DFT results

| compound | space group | case | lab value | theory | remark | calculated band gap [eV] |
|---|---|---|---|---|---|---|
| Sn₃S₅Se | P31m | ε_biax = +1.5% in the (0001) plane | - | HSEsol | - | 1.90 |
| Al5P3As2 | I-4m2 | - | - | PBE0 | - | 2.80 |
| SrCdZn | P4/nmm | - | - | WC | - | 0.00 |
| Pt2IBr3 | P1 | -3% biaxial strain in the (001) plane, other dimensions held | - | MVS | - | 1.85 |
| Al₂Mg₂S₂Se₃ | P-3m1 | uniaxially strained by -1.5% along [1-100] | - | GLLB-SC | - | 3.00 |
| TiN (titanium(III) nitride) | P-6m2 | - | TiN (phase not stated): band gap 0 eV (metallic, no gap) | LDA | - | 0.00 |
| ordered HgS₀.₅Se₀.₅ | I-42d | - | - | SCAN+rVV10 | - | 0.00 |
| β-tellurium(VI) oxide | - | - | band gap 3.25 eV (VF3-type rhombohedral (phase I, beta-TeO3), powder) | HSE06 | - | 2.87 |
| NiRh₂InC | P4/mmm | at the lattice parameters of MgRh₂NiC | - | vdW-DF-cx | - | 0.00 |
| SnGeSi₄ | P3m1 | - | - | rMS-RPBEl | - | 0.00 |
| Mg4ZnSe2Te3 | R3m | - | - | LAK | - | 1.76 |
| ordered Cd₀.₂Hg₀.₈Te | Imm2 | - | Cd0.2Hg0.8Te (alloy, F-43m): band gap 0.15 eV (295 K, standard empirical value) | PBEsol | - | 0.00 |
| Ru₃NbSi₂ | P4/mmm | - | - | r2SCAN | - | 0.00 |
| Pt₃SeS₃Te₂ | P3m1 | ε_biax = +1.2% in the (0001) plane | - | MS-PBEl | - | 0.00 |
| Hf4CuGeN2 | P-6m2 | - | - | r2SCAN | - | 0.00 |
| rock-salt InN | Fm-3m | +0.5% uniaxial strain along [111] | unstrained InN (phase not stated): band gap 0.7 eV (approximate, revised value) | HSE06 | - | 1.01 |
| HgNiBa₂ | R3m | - | - | HSE06 | - | 0.00 |
| Al₂B₃N₅ | R3m | - | - | evGW0@PBEsol | - | 4.16 |
| BaSnO₃ (barium metastannate) | R-3c | - | BaSnO3 (cubic perovskite, Pm-3m): band gap 3.17 eV (single crystal, 5 K, optical absorption) | vdW-DF3-opt1 | doubtful: the cell may not be fully relaxed | 0.61 |
| RbBr₂ | I4/mmm | - | - | evGW0@PBEsol | - | 4.95 |
| La3Y3In2GaGe3 | C2 | - | - | r2SCAN+SOC | - | 0.00 |
| CaAgGa2Ge | I4mm | - | - | r2SCAN-L | - | 0.00 |
| WTiSe3Te | P3m1 | -4.5% biaxial strain in the (0001) plane | - | HSE06+D3(BJ) | - | 0.00 |
| SnHfCa₂O₆ | C2/m | at the lattice parameters of Sr₂HfSnO₆ | - | HSE06 | - | 5.33 |